Q: What does DFT-HSE06 give for cubic antiperovskite Sr₃GeO?
A: The cell volume per atom is 25.7 Å³/atom.
In the lab, Sr3GeO (Pnma) shows a volume of 25.73 Å³/atom (diffraction).

Task: estimate the DFT-PBEsol result for MgHg2Zn2Se5 in I-4m2.
Answer: cell volume per atom 25.6 Å³/atom